Calculated properties

Cu2ZnSnTe2Se2 (space group C2, No. 5), temperature: 300 by Boltzmann equation in the hybrid HSE06 -> orientationally averaged κ_ph at T = 300 K from the BTE with HSE06 force constants 5.34 W m⁻¹ K⁻¹, smallest eigenvalue of κ_lat (HSE06, phonon BTE, T = 300 K) 4.92 W m⁻¹ K⁻¹, HSE06 Boltzmann-transport lattice thermal conductivity anisotropy (highest/lowest direction) at 300 K 1.15, mean frequency-normalised phonon linewidth at 300 K from HSE06 Boltzmann transport 2.12 %, relative weight of the Wigner coherence term in κ_lat at 300 K (BTE with the HSE06 hybrid functional) 1.91 %
ordered Mg0.2Zn0.8Te (space group I-4, No. 82), temperature: 300 by Boltzmann equation in the hybrid HSE06 -> orientationally averaged κ_ph at T = 300 K from the BTE with HSE06 force constants 14.10 W m⁻¹ K⁻¹, HSE06 lattice thermal conductivity along the least conductive direction at 300 K 14.0 W m⁻¹ K⁻¹, HSE06 Boltzmann-transport lattice thermal conductivity anisotropy (highest/lowest direction) at 300 K 1.02, mean frequency-normalised phonon linewidth at 300 K from HSE06 Boltzmann transport 1.01 %, relative weight of the Wigner coherence term in κ_lat at 300 K (BTE with the HSE06 hybrid functional) 0.87 %
Cu2GeTe2Se (space group Cmc21), temperature: 300 by Boltzmann equation in the hybrid HSE06 -> orientationally averaged κ_ph at T = 300 K from the BTE with HSE06 force constants 4.29 W m⁻¹ K⁻¹, smallest eigenvalue of κ_lat (HSE06, phonon BTE, T = 300 K) 4.10 W m⁻¹ K⁻¹, HSE06 Boltzmann-transport lattice thermal conductivity anisotropy (highest/lowest direction) at 300 K 1.11, mean frequency-normalised phonon linewidth at 300 K from HSE06 Boltzmann transport 1.72 %, relative weight of the Wigner coherence term in κ_lat at 300 K (BTE with the HSE06 hybrid functional) 2.31 %
La2TeS2 (space group P-3m1, No. 164), temperature: 300 by Boltzmann equation in the hybrid HSE06+D3 -> orientationally averaged κ_ph at T = 300 K from the BTE with HSE06 force constants 6.15 W m⁻¹ K⁻¹, smallest eigenvalue of κ_lat (HSE06, phonon BTE, T = 300 K) 5.67 W m⁻¹ K⁻¹, HSE06 Boltzmann-transport lattice thermal conductivity anisotropy (highest/lowest direction) at 300 K 1.26, mean frequency-normalised phonon linewidth at 300 K from HSE06 Boltzmann transport 1.10 %, relative weight of the Wigner coherence term in κ_lat at 300 K (BTE with the HSE06 hybrid functional) 1.00 %
AgCuCdSiSe4 (space group I-4), temperature: 300 by Boltzmann equation in the hybrid HSE06 -> orientationally averaged κ_ph at T = 300 K from the BTE with HSE06 force constants 1.53 W m⁻¹ K⁻¹, smallest eigenvalue of κ_lat (HSE06, phonon BTE, T = 300 K) 1.32 W m⁻¹ K⁻¹, HSE06 Boltzmann-transport lattice thermal conductivity anisotropy (highest/lowest direction) at 300 K 1.24, mean frequency-normalised phonon linewidth at 300 K from HSE06 Boltzmann transport 4.05 %, relative weight of the Wigner coherence term in κ_lat at 300 K (BTE with the HSE06 hybrid functional) 7.06 %
SrGaTaO5 (strontium gallium tantalum oxide) (space group C2/c, No. 15), temperature: 300 by Boltzmann equation in the hybrid HSE06 -> orientationally averaged κ_ph at T = 300 K from the BTE with HSE06 force constants 4.57 W m⁻¹ K⁻¹, smallest eigenvalue of κ_lat (HSE06, phonon BTE, T = 300 K) 3.65 W m⁻¹ K⁻¹, HSE06 Boltzmann-transport lattice thermal conductivity anisotropy (highest/lowest direction) at 300 K 1.61, mean frequency-normalised phonon linewidth at 300 K from HSE06 Boltzmann transport 2.44 %, relative weight of the Wigner coherence term in κ_lat at 300 K (BTE with the HSE06 hybrid functional) 9.30 %
grossite (calcium dialuminate), temperature: 300 by Boltzmann equation in the hybrid HSE06 -> orientationally averaged κ_ph at T = 300 K from the BTE with HSE06 force constants 9.74 W m⁻¹ K⁻¹, smallest eigenvalue of κ_lat (HSE06, phonon BTE, T = 300 K) 8.10 W m⁻¹ K⁻¹, HSE06 Boltzmann-transport lattice thermal conductivity anisotropy (highest/lowest direction) at 300 K 1.51, mean frequency-normalised phonon linewidth at 300 K from HSE06 Boltzmann transport 1.19 %, relative weight of the Wigner coherence term in κ_lat at 300 K (BTE with the HSE06 hybrid functional) 7.18 %
monoclinic aluminum niobate (space group C2/m, No. 12), temperature: 300 by Boltzmann equation in the hybrid HSE06 -> orientationally averaged κ_ph at T = 300 K from the BTE with HSE06 force constants 17.39 W m⁻¹ K⁻¹, smallest eigenvalue of κ_lat (HSE06, phonon BTE, T = 300 K) 15.04 W m⁻¹ K⁻¹, HSE06 Boltzmann-transport lattice thermal conductivity anisotropy (highest/lowest direction) at 300 K 1.45, mean frequency-normalised phonon linewidth at 300 K from HSE06 Boltzmann transport 1.32 %, relative weight of the Wigner coherence term in κ_lat at 300 K (BTE with the HSE06 hybrid functional) 2.37 % [expt.: thermal conductivity = 2 W/(m K) (polycrystal, 90.6% dense, 298 K, laser flash with DSC heat capacity)]
3R-cuprous ferrite, temperature: 300 by Boltzmann equation in the hybrid HSE06 (remark: without scattering by spins) -> orientationally averaged κ_ph at T = 300 K from the BTE with HSE06 force constants 24.00 W m⁻¹ K⁻¹, smallest eigenvalue of κ_lat (HSE06, phonon BTE, T = 300 K) 17.87 W m⁻¹ K⁻¹, HSE06 Boltzmann-transport lattice thermal conductivity anisotropy (highest/lowest direction) at 300 K 2.03 [expt.: thermal conductivity = 8.6 W/(m K) (301 K)]
In4AsP3 (space group Amm2), temperature: 300 by Boltzmann equation in the hybrid HSE06 -> orientationally averaged κ_ph at T = 300 K from the BTE with HSE06 force constants 41.22 W m⁻¹ K⁻¹, smallest eigenvalue of κ_lat (HSE06, phonon BTE, T = 300 K) 39.28 W m⁻¹ K⁻¹, HSE06 Boltzmann-transport lattice thermal conductivity anisotropy (highest/lowest direction) at 300 K 1.12, mean frequency-normalised phonon linewidth at 300 K from HSE06 Boltzmann transport 0.58 %, relative weight of the Wigner coherence term in κ_lat at 300 K (BTE with the HSE06 hybrid functional) 0.19 %
alpha-gallium germanium telluride, temperature: 300 by Boltzmann equation in the hybrid HSE06+D3 -> orientationally averaged κ_ph at T = 300 K from the BTE with HSE06 force constants 13.86 W m⁻¹ K⁻¹, smallest eigenvalue of κ_lat (HSE06, phonon BTE, T = 300 K) 3.424 W m⁻¹ K⁻¹, HSE06 Boltzmann-transport lattice thermal conductivity anisotropy (highest/lowest direction) at 300 K 5.57, mean frequency-normalised phonon linewidth at 300 K from HSE06 Boltzmann transport 0.52 %, relative weight of the Wigner coherence term in κ_lat at 300 K (BTE with the HSE06 hybrid functional) 0.29 %
LiCuGa2Te4 (lithium copper gallium telluride) (space group I-4, No. 82), temperature: 300 by Boltzmann equation in the hybrid HSE06 -> orientationally averaged κ_ph at T = 300 K from the BTE with HSE06 force constants 6.95 W m⁻¹ K⁻¹, smallest eigenvalue of κ_lat (HSE06, phonon BTE, T = 300 K) 6.58 W m⁻¹ K⁻¹, HSE06 Boltzmann-transport lattice thermal conductivity anisotropy (highest/lowest direction) at 300 K 1.17, mean frequency-normalised phonon linewidth at 300 K from HSE06 Boltzmann transport 1.40 %, relative weight of the Wigner coherence term in κ_lat at 300 K (BTE with the HSE06 hybrid functional) 1.00 %
eulytite-type bismuth germanate, temperature: 300 by Boltzmann equation in the hybrid HSE06 -> orientationally averaged κ_ph at T = 300 K from the BTE with HSE06 force constants 2.16 W m⁻¹ K⁻¹, smallest eigenvalue of κ_lat (HSE06, phonon BTE, T = 300 K) 2.16 W m⁻¹ K⁻¹, HSE06 Boltzmann-transport lattice thermal conductivity anisotropy (highest/lowest direction) at 300 K 1.00, mean frequency-normalised phonon linewidth at 300 K from HSE06 Boltzmann transport 2.46 %, relative weight of the Wigner coherence term in κ_lat at 300 K (BTE with the HSE06 hybrid functional) 18.06 % [expt.: thermal conductivity = 2.59 W/(m K) (eulytine, single crystal, 300 K)]
GaAl2P3 (gallium aluminum phosphide) (space group P3m1, No. 156), temperature: 300 by Boltzmann equation in the hybrid HSE06 -> orientationally averaged κ_ph at T = 300 K from the BTE with HSE06 force constants 53.39 W m⁻¹ K⁻¹, HSE06 lattice thermal conductivity along the least conductive direction at 300 K 38.55 W m⁻¹ K⁻¹, lattice thermal conductivity anisotropy κ_max/κ_min at 300 K (HSE06) 1.58, mean phonon Γ/ω (HSE06, 300 K) 0.4 %, relative weight of the Wigner coherence term in κ_lat at 300 K (BTE with the HSE06 hybrid functional) 0.30 %
BaCu(PO4)F (space group P2_12_12_1, No. 19), temperature: 300 by Boltzmann equation in the hybrid HSE06 (remark: without scattering by spins) -> orientationally averaged κ_ph at T = 300 K from the BTE with HSE06 force constants 1.31 W m⁻¹ K⁻¹, smallest eigenvalue of κ_lat (HSE06, phonon BTE, T = 300 K) 1.11 W m⁻¹ K⁻¹, HSE06 Boltzmann-transport lattice thermal conductivity anisotropy (highest/lowest direction) at 300 K 1.29
Be2Sn2As3P (space group C2, No. 5), temperature: 300 by Boltzmann equation in the hybrid HSE06 -> orientationally averaged κ_ph at T = 300 K from the BTE with HSE06 force constants 26.32 W m⁻¹ K⁻¹, smallest eigenvalue of κ_lat (HSE06, phonon BTE, T = 300 K) 25.32 W m⁻¹ K⁻¹, HSE06 Boltzmann-transport lattice thermal conductivity anisotropy (highest/lowest direction) at 300 K 1.06, mean frequency-normalised phonon linewidth at 300 K from HSE06 Boltzmann transport 0.38 %, relative weight of the Wigner coherence term in κ_lat at 300 K (BTE with the HSE06 hybrid functional) 0.11 %
Cd2SiO5 (space group Imm2, No. 44), temperature: 300 by Boltzmann equation in the hybrid HSE06 -> orientationally averaged κ_ph at T = 300 K from the BTE with HSE06 force constants 2.65 W m⁻¹ K⁻¹, smallest eigenvalue of κ_lat (HSE06, phonon BTE, T = 300 K) 2.45 W m⁻¹ K⁻¹, HSE06 Boltzmann-transport lattice thermal conductivity anisotropy (highest/lowest direction) at 300 K 1.13, mean frequency-normalised phonon linewidth at 300 K from HSE06 Boltzmann transport 3.75 %, relative weight of the Wigner coherence term in κ_lat at 300 K (BTE with the HSE06 hybrid functional) 7.84 %
GaAlAsP (space group R3m, No. 160), temperature: 300 by Boltzmann equation in the hybrid HSE06 -> orientationally averaged κ_ph at T = 300 K from the BTE with HSE06 force constants 48.19 W m⁻¹ K⁻¹, HSE06 lattice thermal conductivity along the least conductive direction at 300 K 39.99 W m⁻¹ K⁻¹, lattice thermal conductivity anisotropy κ_max/κ_min at 300 K (HSE06) 1.31, mean phonon Γ/ω (HSE06, 300 K) 0.4 %, relative weight of the Wigner coherence term in κ_lat at 300 K (BTE with the HSE06 hybrid functional) 0.19 %
defect chalcopyrite zinc aluminum telluride, temperature: 300 by Boltzmann equation in the hybrid HSE06 -> orientationally averaged κ_ph at T = 300 K from the BTE with HSE06 force constants 5.82 W m⁻¹ K⁻¹, smallest eigenvalue of κ_lat (HSE06, phonon BTE, T = 300 K) 5.57 W m⁻¹ K⁻¹, HSE06 Boltzmann-transport lattice thermal conductivity anisotropy (highest/lowest direction) at 300 K 1.14, mean frequency-normalised phonon linewidth at 300 K from HSE06 Boltzmann transport 0.76 %, relative weight of the Wigner coherence term in κ_lat at 300 K (BTE with the HSE06 hybrid functional) 0.62 %
CuHg2BSe4 (space group I-4, No. 82), temperature: 300 by Boltzmann equation in the hybrid HSE06 -> orientationally averaged κ_ph at T = 300 K from the BTE with HSE06 force constants 0.84 W m⁻¹ K⁻¹, smallest eigenvalue of κ_lat (HSE06, phonon BTE, T = 300 K) 0.79 W m⁻¹ K⁻¹, HSE06 Boltzmann-transport lattice thermal conductivity anisotropy (highest/lowest direction) at 300 K 1.11, mean frequency-normalised phonon linewidth at 300 K from HSE06 Boltzmann transport 4.00 %, relative weight of the Wigner coherence term in κ_lat at 300 K (BTE with the HSE06 hybrid functional) 11.00 %
LiMnVO4 (lithium manganese vanadium oxide) (space group P4_122, No. 91), temperature: 300, grain: 50 by Boltzmann equation in the hybrid HSE06 (remark: without scattering by spins) -> orientationally averaged κ_ph at T = 300 K from the BTE with HSE06 force constants 1.96 W m⁻¹ K⁻¹, smallest eigenvalue of κ_lat (HSE06, phonon BTE, T = 300 K) 1.92 W m⁻¹ K⁻¹, HSE06 Boltzmann-transport lattice thermal conductivity anisotropy (highest/lowest direction) at 300 K 1.07, directionally averaged HSE06 κ_L at 300 K with 50 nm grains 1.7 W m⁻¹ K⁻¹
LuWO4 (lutetium tungsten oxide) (space group P2/c, No. 13), temperature: 300 by Boltzmann equation in the hybrid HSE06 (remark: without scattering by spins, k-mesh untested) -> orientationally averaged κ_ph at T = 300 K from the BTE with HSE06 force constants 5.71 W m⁻¹ K⁻¹, smallest eigenvalue of κ_lat (HSE06, phonon BTE, T = 300 K) 3.69 W m⁻¹ K⁻¹, HSE06 Boltzmann-transport lattice thermal conductivity anisotropy (highest/lowest direction) at 300 K 1.89
zincblende beryllium sulfide (space group F-43m, No. 216), temperature: 300 by Boltzmann equation in the hybrid HSE06 -> orientationally averaged κ_ph at T = 300 K from the BTE with HSE06 force constants 168.62 W m⁻¹ K⁻¹, smallest eigenvalue of κ_lat (HSE06, phonon BTE, T = 300 K) 168.62 W m⁻¹ K⁻¹, HSE06 Boltzmann-transport lattice thermal conductivity anisotropy (highest/lowest direction) at 300 K 1.00, mean frequency-normalised phonon linewidth at 300 K from HSE06 Boltzmann transport 0.30 %, relative weight of the Wigner coherence term in κ_lat at 300 K (BTE with the HSE06 hybrid functional) 0.48 %
ScV2O6 (space group P21/c), temperature: 300, grain: 50 by Boltzmann equation in the hybrid HSE06 (remark: without scattering by spins) -> orientationally averaged κ_ph at T = 300 K from the BTE with HSE06 force constants 4.15 W m⁻¹ K⁻¹, smallest eigenvalue of κ_lat (HSE06, phonon BTE, T = 300 K) 3.42 W m⁻¹ K⁻¹, HSE06 Boltzmann-transport lattice thermal conductivity anisotropy (highest/lowest direction) at 300 K 1.49, directionally averaged HSE06 κ_L at 300 K with 50 nm grains 3.2 W m⁻¹ K⁻¹
Ba2Zr7O16 (barium zirconium oxide) (space group R-3, No. 148), temperature: 300 by Boltzmann equation in the hybrid HSE06 -> orientationally averaged κ_ph at T = 300 K from the BTE with HSE06 force constants 4.79 W m⁻¹ K⁻¹, smallest eigenvalue of κ_lat (HSE06, phonon BTE, T = 300 K) 4.34 W m⁻¹ K⁻¹, HSE06 Boltzmann-transport lattice thermal conductivity anisotropy (highest/lowest direction) at 300 K 1.31, mean frequency-normalised phonon linewidth at 300 K from HSE06 Boltzmann transport 2.68 %, relative weight of the Wigner coherence term in κ_lat at 300 K (BTE with the HSE06 hybrid functional) 14.64 %
ordered In0.75Ga0.25P (space group P-43m, No. 215), temperature: 300 by Boltzmann equation in the hybrid HSE06 -> orientationally averaged κ_ph at T = 300 K from the BTE with HSE06 force constants 54.56 W m⁻¹ K⁻¹, smallest eigenvalue of κ_lat (HSE06, phonon BTE, T = 300 K) 54.56 W m⁻¹ K⁻¹, HSE06 Boltzmann-transport lattice thermal conductivity anisotropy (highest/lowest direction) at 300 K 1.00, mean frequency-normalised phonon linewidth at 300 K from HSE06 Boltzmann transport 0.26 %, relative weight of the Wigner coherence term in κ_lat at 300 K (BTE with the HSE06 hybrid functional) 0.32 %
In2AlP3 (indium aluminum phosphide) (space group Cc, No. 9), temperature: 300 by Boltzmann equation in the hybrid HSE06 -> orientationally averaged κ_ph at T = 300 K from the BTE with HSE06 force constants 28.96 W m⁻¹ K⁻¹, HSE06 lattice thermal conductivity along the least conductive direction at 300 K 28.3 W m⁻¹ K⁻¹, HSE06 Boltzmann-transport lattice thermal conductivity anisotropy (highest/lowest direction) at 300 K 1.04, mean frequency-normalised phonon linewidth at 300 K from HSE06 Boltzmann transport 0.54 %, relative weight of the Wigner coherence term in κ_lat at 300 K (BTE with the HSE06 hybrid functional) 0.21 %
Mg2SnGeN4 (space group Pc, No. 7), temperature: 300, grain: 20 by Boltzmann equation in the hybrid HSE06 -> orientationally averaged κ_ph at T = 300 K from the BTE with HSE06 force constants 45.47 W m⁻¹ K⁻¹, smallest eigenvalue of κ_lat (HSE06, phonon BTE, T = 300 K) 42.46 W m⁻¹ K⁻¹, HSE06 Boltzmann-transport lattice thermal conductivity anisotropy (highest/lowest direction) at 300 K 1.13, mean frequency-normalised phonon linewidth at 300 K from HSE06 Boltzmann transport 0.42 %, relative weight of the Wigner coherence term in κ_lat at 300 K (BTE with the HSE06 hybrid functional) 0.29 %, directionally averaged HSE06 κ_L at 300 K with 20 nm grains 6 W m⁻¹ K⁻¹
Mg2CoTa2O8 (magnesium cobalt tantalum oxide) (space group C2/c, No. 15), temperature: 300 by Boltzmann equation in the hybrid HSE06 (remark: without scattering by spins) -> orientationally averaged κ_ph at T = 300 K from the BTE with HSE06 force constants 4.37 W m⁻¹ K⁻¹, smallest eigenvalue of κ_lat (HSE06, phonon BTE, T = 300 K) 3.78 W m⁻¹ K⁻¹, HSE06 Boltzmann-transport lattice thermal conductivity anisotropy (highest/lowest direction) at 300 K 1.42
chalcopyrite cadmium germanium arsenide (space group I-42d, No. 122), temperature: 300 by Boltzmann equation in the hybrid HSE06 (remark: k-mesh untested) -> orientationally averaged κ_ph at T = 300 K from the BTE with HSE06 force constants 7.92 W m⁻¹ K⁻¹, smallest eigenvalue of κ_lat (HSE06, phonon BTE, T = 300 K) 7.88 W m⁻¹ K⁻¹, HSE06 Boltzmann-transport lattice thermal conductivity anisotropy (highest/lowest direction) at 300 K 1.02 [expt.: thermal conductivity = 4.8 W/(m K)]
Te2O5 (ditellurium pentoxide) (space group P2_1, No. 4), temperature: 300 by Boltzmann equation in the hybrid HSE06 -> orientationally averaged κ_ph at T = 300 K from the BTE with HSE06 force constants 6.08 W m⁻¹ K⁻¹, smallest eigenvalue of κ_lat (HSE06, phonon BTE, T = 300 K) 2.71 W m⁻¹ K⁻¹, HSE06 Boltzmann-transport lattice thermal conductivity anisotropy (highest/lowest direction) at 300 K 3.19, mean frequency-normalised phonon linewidth at 300 K from HSE06 Boltzmann transport 1.50 %, relative weight of the Wigner coherence term in κ_lat at 300 K (BTE with the HSE06 hybrid functional) 3.38 %
Ga2GeSe (space group I-42d, No. 122), temperature: 300, grain: 1 by Boltzmann equation in the hybrid HSE06 -> orientationally averaged κ_ph at T = 300 K from the BTE with HSE06 force constants 9.12 W m⁻¹ K⁻¹, smallest eigenvalue of κ_lat (HSE06, phonon BTE, T = 300 K) 8.99 W m⁻¹ K⁻¹, HSE06 Boltzmann-transport lattice thermal conductivity anisotropy (highest/lowest direction) at 300 K 1.02, mean frequency-normalised phonon linewidth at 300 K from HSE06 Boltzmann transport 1.26 %, relative weight of the Wigner coherence term in κ_lat at 300 K (BTE with the HSE06 hybrid functional) 2.09 %, orientationally averaged lattice thermal conductivity κ_lat with grain-boundary scattering (d = 1 nm, T = 300 K, HSE06-BTE) 0.545 W m⁻¹ K⁻¹